Simulation summary

Within PBE, Al (Fm-3m) is found to have a volume of 16.6 Å³/atom. As measured, Al (Fm-3m) has a volume of 16.41 Å³/atom (diffraction).